{"compound": "Mg2Ni2Ta2O9", "space_group": "P-3c1, #165", "method": "r2SCAN+U", "ω_max [cm^-1]": 811, "average phonon frequency [cm^-1]": 375, "Debye temperature θD from the average phonon frequency [K]": 719, "widest phononic band gap [cm^-1]": 8, "ZPVE [meV/atom]": 69.7, "constant-volume specific heat (Cv, 298 K) [kJ/(kg K)]": 0.418}
{"compound": "AgVAsO6", "space_group": "C2/c, #15", "method": "DFT-r2SCAN", "ω_max [cm^-1]": 744, "average phonon frequency [cm^-1]": 395, "Debye temperature θD from the average phonon frequency [K]": 757, "widest phononic band gap [cm^-1]": 25, "ZPVE [meV/atom]": 73.4, "constant-volume specific heat (Cv, 298 K) [kJ/(kg K)]": 0.494}
{"compound": "Bi4Sb2S9", "space_group": "C2/c, #15", "method": "r2SCAN+rVV10", "ω_max [cm^-1]": 320, "maximum longitudinal phonon frequency at the Gamma point [cm^-1]": 315}
{"compound": "Zn2(O2)F4", "space_group": "C2/m", "method": "r2SCAN+rVV10", "ω_max [cm^-1]": 1611, "average phonon frequency [cm^-1]": 280, "Debye temperature θD from the average phonon frequency [K]": 538, "widest phononic band gap [cm^-1]": 1155, "ZPVE [meV/atom]": 52.1, "constant-volume specific heat (Cv, 298 K) [kJ/(kg K)]": 0.711}
{"compound": "ZnCoF4", "space_group": "P21/c, #14", "method": "r2SCAN+U", "ω_max [cm^-1]": 523, "average phonon frequency [cm^-1]": 263, "Debye temperature θD from the average phonon frequency [K]": 505, "widest phononic band gap [cm^-1]": 0, "ZPVE [meV/atom]": 49.0, "constant-volume specific heat (Cv, 298 K) [kJ/(kg K)]": 0.642}
{"compound": "La2AgCuO2Te2", "space_group": "P-4m2, #115", "method": "DFT-r2SCAN", "ω_max [cm^-1]": 504, "maximum longitudinal phonon frequency at the Gamma point [cm^-1]": 504, "average phonon frequency [cm^-1]": 161, "Debye temperature θD from the average phonon frequency [K]": 309, "widest phononic band gap [cm^-1]": 59, "ZPVE [meV/atom]": 30.0}
{"compound": "MgSi2B12", "space_group": "Pnma, #62", "method": "DFT-r2SCAN", "ω_max [cm^-1]": 1004, "average phonon frequency [cm^-1]": 625, "Debye temperature θD from the average phonon frequency [K]": 1198, "widest phononic band gap [cm^-1]": 21, "ZPVE [meV/atom]": 116.2, "constant-volume specific heat (Cv, 298 K) [kJ/(kg K)]": 0.907}
{"compound": "quadruple perovskite ErCu3Fe4O12", "method": "r2SCAN+U", "ω_max [cm^-1]": 646, "maximum longitudinal phonon frequency at the Gamma point [cm^-1]": 614, "average phonon frequency [cm^-1]": 361, "Debye temperature θD from the average phonon frequency [K]": 693, "widest phononic band gap [cm^-1]": 21, "ZPVE [meV/atom]": 67.2}
{"compound": "CaZnCo2F8", "space_group": "Cmmm, #65", "method": "r2SCAN+U", "ω_max [cm^-1]": 532, "maximum longitudinal phonon frequency at the Gamma point [cm^-1]": 532, "average phonon frequency [cm^-1]": 256, "Debye temperature θD from the average phonon frequency [K]": 492, "widest phononic band gap [cm^-1]": 0, "ZPVE [meV/atom]": 47.7}
{"compound": "laffittite (AgHgAsS3)", "method": "DFT-r2SCAN", "ω_max [cm^-1]": 372, "maximum longitudinal phonon frequency at the Gamma point [cm^-1]": 372, "average phonon frequency [cm^-1]": 164, "Debye temperature θD from the average phonon frequency [K]": 315, "widest phononic band gap [cm^-1]": 25, "ZPVE [meV/atom]": 30.5}
{"compound": "LaIr2B2", "space_group": "Fddd, #70", "experiment": "Debye temperature 274 K (ceramic, calorimetric, specific heat)", "method": "DFT-r2SCAN", "ω_max [cm^-1]": 782, "average phonon frequency [cm^-1]": 281, "Debye temperature θD from the average phonon frequency [K]": 540, "widest phononic band gap [cm^-1]": 93, "ZPVE [meV/atom]": 52.3, "constant-volume specific heat (Cv, 298 K) [kJ/(kg K)]": 0.189}
{"compound": "BaMgH4", "space_group": "Cmcm, #63", "method": "DFT-r2SCAN", "remark": "has imaginary modes", "ω_max [cm^-1]": 1488, "maximum longitudinal phonon frequency at the Gamma point [cm^-1]": 1488}
{"compound": "YGeF7", "space_group": "P21/c, #14", "method": "DFT-r2SCAN", "ω_max [cm^-1]": 696, "maximum longitudinal phonon frequency at the Gamma point [cm^-1]": 696, "average phonon frequency [cm^-1]": 312, "Debye temperature θD from the average phonon frequency [K]": 598, "widest phononic band gap [cm^-1]": 18, "ZPVE [meV/atom]": 57.9}
{"compound": "W2O4(PO4)", "space_group": "P212121, #19", "method": "r2SCAN+U", "remark": "has imaginary modes; may be too low, without LO-TO splitting", "ω_max [cm^-1]": 1124}
{"compound": "KSrAsO4·8H2O", "space_group": "I41md, #109", "method": "DFT-r2SCAN", "ω_max [cm^-1]": 3589, "maximum longitudinal phonon frequency at the Gamma point [cm^-1]": 3547, "average phonon frequency [cm^-1]": 1047, "Debye temperature θD from the average phonon frequency [K]": 2008, "widest phononic band gap [cm^-1]": 1519, "ZPVE [meV/atom]": 194.6}
{"compound": "HoGaO3", "space_group": "Pnma", "method": "DFT-r2SCAN", "ω_max [cm^-1]": 680, "average phonon frequency [cm^-1]": 341, "Debye temperature θD from the average phonon frequency [K]": 655, "widest phononic band gap [cm^-1]": 30, "ZPVE [meV/atom]": 63.5, "constant-volume specific heat (Cv, 298 K) [kJ/(kg K)]": 0.345}
{"compound": "SrCaMgBi2", "space_group": "Cmc21", "method": "r2SCAN+rVV10", "ω_max [cm^-1]": 272, "maximum longitudinal phonon frequency at the Gamma point [cm^-1]": 256, "average phonon frequency [cm^-1]": 121, "Debye temperature θD from the average phonon frequency [K]": 232, "widest phononic band gap [cm^-1]": 0, "ZPVE [meV/atom]": 22.5}
{"compound": "AlGeP", "space_group": "P3m1, #156", "method": "DFT-r2SCAN", "ω_max [cm^-1]": 474, "maximum longitudinal phonon frequency at the Gamma point [cm^-1]": 473, "average phonon frequency [cm^-1]": 266, "Debye temperature θD from the average phonon frequency [K]": 511, "widest phononic band gap [cm^-1]": 8, "ZPVE [meV/atom]": 49.5}
{"compound": "KFe(SO4)2", "space_group": "C2/m", "method": "r2SCAN+U", "ω_max [cm^-1]": 1282, "average phonon frequency [cm^-1]": 482, "Debye temperature θD from the average phonon frequency [K]": 925, "widest phononic band gap [cm^-1]": 316, "ZPVE [meV/atom]": 89.7, "constant-volume specific heat (Cv, 298 K) [kJ/(kg K)]": 0.688}
{"compound": "Na3OsH7", "space_group": "P42/mnm, #136", "method": "DFT-r2SCAN", "ω_max [cm^-1]": 2188, "average phonon frequency [cm^-1]": 762, "Debye temperature θD from the average phonon frequency [K]": 1462, "widest phononic band gap [cm^-1]": 437, "ZPVE [meV/atom]": 141.7, "constant-volume specific heat (Cv, 298 K) [kJ/(kg K)]": 0.546}
{"compound": "CuNb2O6", "space_group": "P-1", "method": "DFT-r2SCAN", "ω_max [cm^-1]": 903, "maximum longitudinal phonon frequency at the Gamma point [cm^-1]": 903, "average phonon frequency [cm^-1]": 377, "Debye temperature θD from the average phonon frequency [K]": 724, "widest phononic band gap [cm^-1]": 0, "ZPVE [meV/atom]": 70.2}
{"compound": "ThNF", "space_group": "R-3m, #166", "method": "DFT-r2SCAN", "ω_max [cm^-1]": 632, "maximum longitudinal phonon frequency at the Gamma point [cm^-1]": 629, "average phonon frequency [cm^-1]": 282, "Debye temperature θD from the average phonon frequency [K]": 540, "widest phononic band gap [cm^-1]": 0, "ZPVE [meV/atom]": 52.4}
{"compound": "Tl6HgBr8", "space_group": "R-3, #148", "method": "r2SCAN+rVV10", "ω_max [cm^-1]": 136, "maximum longitudinal phonon frequency at the Gamma point [cm^-1]": 134}
{"compound": "CoRhF6", "space_group": "P-1, #2", "method": "r2SCAN+U", "ω_max [cm^-1]": 634, "maximum longitudinal phonon frequency at the Gamma point [cm^-1]": 634, "average phonon frequency [cm^-1]": 305, "Debye temperature θD from the average phonon frequency [K]": 584, "widest phononic band gap [cm^-1]": 108, "ZPVE [meV/atom]": 56.6}
{"compound": "orthorhombic perovskite DyCoO3", "method": "r2SCAN+U", "ω_max [cm^-1]": 694, "maximum longitudinal phonon frequency at the Gamma point [cm^-1]": 694, "average phonon frequency [cm^-1]": 378, "Debye temperature θD from the average phonon frequency [K]": 725, "widest phononic band gap [cm^-1]": 43, "ZPVE [meV/atom]": 70.2}
{"compound": "SrCrF4", "space_group": "I4/mcm", "method": "r2SCAN+U", "ω_max [cm^-1]": 565, "maximum longitudinal phonon frequency at the Gamma point [cm^-1]": 562, "average phonon frequency [cm^-1]": 244, "Debye temperature θD from the average phonon frequency [K]": 469, "widest phononic band gap [cm^-1]": 44, "ZPVE [meV/atom]": 45.4}
{"compound": "Er4YAl15", "space_group": "R-3m, #166", "method": "DFT-r2SCAN", "ω_max [cm^-1]": 316, "average phonon frequency [cm^-1]": 212, "Debye temperature θD from the average phonon frequency [K]": 407, "widest phononic band gap [cm^-1]": 0, "ZPVE [meV/atom]": 39.5, "constant-volume specific heat (Cv, 298 K) [kJ/(kg K)]": 0.390}
{"compound": "PdTe2O5", "space_group": "C2/c", "method": "r2SCAN+rVV10", "ω_max [cm^-1]": 812, "maximum longitudinal phonon frequency at the Gamma point [cm^-1]": 812, "average phonon frequency [cm^-1]": 328, "Debye temperature θD from the average phonon frequency [K]": 630, "widest phononic band gap [cm^-1]": 110, "ZPVE [meV/atom]": 61.0}
{"compound": "SrBi3CuS6", "space_group": "Pmc21, #26", "method": "DFT-r2SCAN", "ω_max [cm^-1]": 300, "maximum longitudinal phonon frequency at the Gamma point [cm^-1]": 300, "average phonon frequency [cm^-1]": 153, "Debye temperature θD from the average phonon frequency [K]": 294, "widest phononic band gap [cm^-1]": 0, "ZPVE [meV/atom]": 28.5}
{"compound": "Mg6ZrS8", "space_group": "Fm-3m, #225", "method": "DFT-r2SCAN", "ω_max [cm^-1]": 389, "maximum longitudinal phonon frequency at the Gamma point [cm^-1]": 389, "average phonon frequency [cm^-1]": 221, "Debye temperature θD from the average phonon frequency [K]": 423, "widest phononic band gap [cm^-1]": 0, "ZPVE [meV/atom]": 41.0}
{"compound": "CuPt-ordered Ga2AsP", "method": "DFT-r2SCAN", "ω_max [cm^-1]": 378, "maximum longitudinal phonon frequency at the Gamma point [cm^-1]": 378, "average phonon frequency [cm^-1]": 215, "Debye temperature θD from the average phonon frequency [K]": 413, "widest phononic band gap [cm^-1]": 39, "ZPVE [meV/atom]": 40.0}
{"compound": "Co2CrGa", "space_group": "Fm-3m", "method": "DFT-r2SCAN", "ω_max [cm^-1]": 300, "average phonon frequency [cm^-1]": 212, "Debye temperature θD from the average phonon frequency [K]": 407, "widest phononic band gap [cm^-1]": 0, "ZPVE [meV/atom]": 39.4, "constant-volume specific heat (Cv, 298 K) [kJ/(kg K)]": 0.380}